First-principles data

Cs2InBiF6 [Fm-3m] by PET-OMAD-S (machine-learned potential) => volume 22.5 Å³ per atom
InAgO [Cmme] by PBEsol => volume 17.9 Å³ per atom
RhCu$_{2}$Al [P4/mmm] by revTPSS => volume 12.4 Å³ per atom
Pb$_{2}$SnTiO$_{6}$ [I4mm] by MACE-MPA-0 (machine-learned potential) => volume 13.5 Å³ per atom
TaWS2Se2 [P3m1] by PBE+D3(BJ) => volume 19.3 Å³ per atom
ordered Zr$_{0.5}$Ti$_{0.5}$Se$_{2}$ [P2/m], (100) biaxial strain, ε = +1.5% by PBE+D3(BJ) => volume 22.9 Å³ per atom [measured: unstrained Zr0.5Ti0.5Se2 (P2/m): volume 23.13 Å³/atom (diffraction)]
rocksalt SnAs by r2SCAN => volume 23.7 Å³ per atom
Mg$_{4}$PdZn [C2/m] by SevenNet-l3i5 (machine-learned potential) (remark: doubtful: it relaxed to a cell whose proportions differ from the given one's by over 8%) => volume 18.9 Å³ per atom
Pb$_{3}$Zr$_{2}$Se$_{7}$ [I4/mmm] by PET-OMat-S (machine-learned potential) => volume 29.0 Å³ per atom
ordered CdTe$_{0.5}$S$_{0.5}$ [P$\bar{4}$m2] by PBEsol => volume 29.0 Å³ per atom
In$_{2}$GeSiO$_{7}$ [Cm], under uniaxial strain of +0.75% in the [100] direction by SevenNet-l3i5+D3(BJ) (machine-learned potential) => volume 12.7 Å³ per atom
ordered Ge$_{0.625}$Si$_{0.375}$ [P3m1], (0001) biaxial strain, ε = +3% by Tersoff (force field) => volume 22.6 Å³ per atom